Computed values

1. CoAl2 [Cmmm], on the lattice of TiAl2: DFT (PBE) near-Fermi-level density of states (DOS, window half-width ≈ 0.2 eV) 0.717 states/eV per atom
2. hafnium monosilicide [Cmmm, #65], lattice fixed to that of NbSi: DFT (PBE) near-Fermi-level density of states (DOS, window half-width ≈ 0.2 eV) 0.477 states/eV per atom, mean magnitude of the group velocity on the Fermi surface 5.228 10⁵ m/s
3. Nb₂Hg [P6₃/mmc, #194]: r2SCAN+rVV10 near-Fermi-level density of states (DOS, window half-width ≈ 0.2 eV) 0.536 states/eV per atom
4. NiCo₂Si₆ [P3̄m1, #164]: optB88-vdW near-Fermi-level density of states (DOS, window half-width ≈ 0.2 eV) 0.238 states/eV per atom
5. VWS₄ [P6̄m2, #187], +4.5% shear, axes [0001] and [112̄0]: DFT (PBEsol) near-Fermi-level density of states (DOS, window half-width ≈ 0.2 eV) 0.421 states/eV per atom, spin polarization around the Fermi energy -22.65 %, largest atomic spin magnetic moment 0.412 μ_B
6. Fe3Si [Fm-3m]: DFT (PBE) near-Fermi-level density of states (DOS, window half-width ≈ 0.2 eV) 0.748 states/eV per atom, mean magnitude of the group velocity on the Fermi surface 2.599 10⁵ m/s, spin polarization around the Fermi energy -12.16 %, largest atomic spin magnetic moment 2.509 μ_B, direction-averaged ω_p 3.977 eV, direction-averaged ρλ 10.76 10⁻¹⁶ Ω m²; vs experiment: ordered moment 2.2 μB (DO3, for Fe, Fe [B] site, 8 Fe neighbours)
7. Ga4SeTe5 [R-3m]: optB88-vdW near-Fermi-level density of states (DOS, window half-width ≈ 0.2 eV) 0.412 states/eV per atom
8. RhMn [Pm-3m]: DFT (PBEsol) near-Fermi-level density of states (DOS, window half-width ≈ 0.2 eV) 0.803 states/eV per atom, spin polarization around the Fermi energy 76.98 %, G_H 95.29 GPa, isotropic Young's modulus in the Voigt–Reuss–Hill (VRH) scheme 247.8 GPa, second-order elastic constant C11 293.2 GPa, second-order elastic constant C12 163.8 GPa
9. MoPtS₄ [P6̄m2, #187]: rev-vdW-DF2 near-Fermi-level density of states (DOS, window half-width ≈ 0.2 eV) 0.502 states/eV per atom
10. Al₆AgCo [P6̄m2, #187]: r2SCAN meta-GGA near-Fermi-level density of states (DOS, window half-width ≈ 0.2 eV) 0.450 states/eV per atom
11. CdNiLa₂Sb₄ [P4̄m2, #115]: DFT (PBEsol) (remark: doubtful) near-Fermi-level density of states (DOS, window half-width ≈ 0.2 eV) 0.331 states/eV per atom
12. SnRh [P2₁3, #198], -0.5% axial strain in the [110] direction: DFT (PBEsol) (remark: doubtful) near-Fermi-level density of states (DOS, window half-width ≈ 0.2 eV) 0.246 states/eV per atom
13. In2AlN2As [P3m1]: PBE+D3 near-Fermi-level density of states (DOS, window half-width ≈ 0.2 eV) 0.272 states/eV per atom
14. Li3Cr2Zn3 [P4mm], +1% biaxial strain in the (001) plane: DFT (PBE) near-Fermi-level density of states (DOS, window half-width ≈ 0.2 eV) 0.503 states/eV per atom, spin polarization around the Fermi energy -13.04 %, largest atomic spin magnetic moment 3.673 μ_B, E(ε) − E(0) 0.318 meV per atom, average in-plane normal stress (+ tensile, − compressive) 0.331 GPa
15. Ru₂B₃ [P6₃/mmc, #194], biaxially strained by +2% in the (101̄0) plane: DFT-LDA near-Fermi-level density of states (DOS, window half-width ≈ 0.2 eV) 0.221 states/eV per atom, E(ε) − E(0) 15.09 meV per atom, average in-plane normal stress (+ tensile, − compressive) 13.06 GPa
16. NbP [P63/mmc], started as NiAs type: r2SCAN meta-GGA near-Fermi-level density of states (DOS, window half-width ≈ 0.2 eV) 0.411 states/eV per atom
17. ordered ZnS₀.₅Se₀.₅ [R3̄m, #166]: r2SCAN meta-GGA near-Fermi-level density of states (DOS, window half-width ≈ 0.2 eV) 0.188 states/eV per atom, mean magnitude of the group velocity on the Fermi surface 3.186 10⁵ m/s
18. Ru₂RbGe₂ [Fddd, #70]: DFT (PBE) (remark: doubtful) near-Fermi-level density of states (DOS, window half-width ≈ 0.2 eV) 0.500 states/eV per atom
19. MnAgO₂ [P6₃/mmc, #194]: LDA+U near-Fermi-level density of states (DOS, window half-width ≈ 0.2 eV) 0.418 states/eV per atom, spin polarization around the Fermi energy 100 %, largest atomic spin magnetic moment 3.978 μ_B
20. B1 tantalum monocarbide: DFT (PBE) near-Fermi-level density of states (DOS, window half-width ≈ 0.2 eV) 0.319 states/eV per atom, mean magnitude of the group velocity on the Fermi surface 9.505 10⁵ m/s
21. HgSnMg₂O₄ [R3m, #160]: DFT-LDA near-Fermi-level density of states (DOS, window half-width ≈ 0.2 eV) 0.047 states/eV per atom
22. copper: DFT (PBEsol) near-Fermi-level density of states (DOS, window half-width ≈ 0.2 eV) 0.296 states/eV per atom, mean magnitude of the group velocity on the Fermi surface 10.97 10⁵ m/s, G_H 59.17 GPa, isotropic Young's modulus in the Voigt–Reuss–Hill (VRH) scheme 158.7 GPa, second-order elastic constant C11 206.3 GPa, second-order elastic constant C12 145.9 GPa; vs experiment: shear modulus 45 GPa (fcc), Young's modulus 130 GPa (fcc, 298 K), C11 168.4 GPa (fcc), C12 121 GPa (fcc, single crystal, 298 K)
23. D03 GaFe₃: DFT (PBE) near-Fermi-level density of states (DOS, window half-width ≈ 0.2 eV) 0.991 states/eV per atom, mean magnitude of the group velocity on the Fermi surface 2.589 10⁵ m/s, spin polarization around the Fermi energy -45.97 %, largest atomic spin magnetic moment 2.409 μ_B; vs experiment: ordered moment 1.7 μB (for Fe)
24. D019 yttrium trialuminide: DFT (PBE) near-Fermi-level density of states (DOS, window half-width ≈ 0.2 eV) 0.335 states/eV per atom
25. CrPb₂N₂ [I4/mmm, #139]: DFT-LDA near-Fermi-level density of states (DOS, window half-width ≈ 0.2 eV) 0.854 states/eV per atom, largest atomic spin magnetic moment 0.000 μ_B
26. Al₃CoPtIr [P4mm, #99], +1.6% strain along [100], no Poisson relaxation: DFT (PBEsol) near-Fermi-level density of states (DOS, window half-width ≈ 0.2 eV) 0.401 states/eV per atom, E(ε) − E(0) 3.032 meV per atom, uniaxial stress (+ tensile, − compressive) 4.740 GPa
27. CoCuGe2 [Pmn21]: PW91 near-Fermi-level density of states (DOS, window half-width ≈ 0.2 eV) 0.390 states/eV per atom
28. Ni₃CoGe₂Si₂ [Pm, #6]: DFT (PBEsol) near-Fermi-level density of states (DOS, window half-width ≈ 0.2 eV) 0.300 states/eV per atom
29. SnCuAg₂ [Pmm2, #25], +0.5% axial strain in the [001] direction: DFT-LDA near-Fermi-level density of states (DOS, window half-width ≈ 0.2 eV) 0.261 states/eV per atom
30. CsCl-type nickel monoaluminide: DFT (PBEsol) near-Fermi-level density of states (DOS, window half-width ≈ 0.2 eV) 0.411 states/eV per atom, mean magnitude of the group velocity on the Fermi surface 7.403 10⁵ m/s
31. HfSi₃C₂Ge₂ [P3m1, #156]: rSCAN (remark: doubtful) near-Fermi-level density of states (DOS, window half-width ≈ 0.2 eV) 0.094 states/eV per atom
32. FeCoB2 [Pmn21], +1.5% biaxial strain in the (010) plane: LAK near-Fermi-level density of states (DOS, window half-width ≈ 0.2 eV) 0.548 states/eV per atom, spin polarization around the Fermi energy -36.82 %, largest atomic spin magnetic moment 2.275 μ_B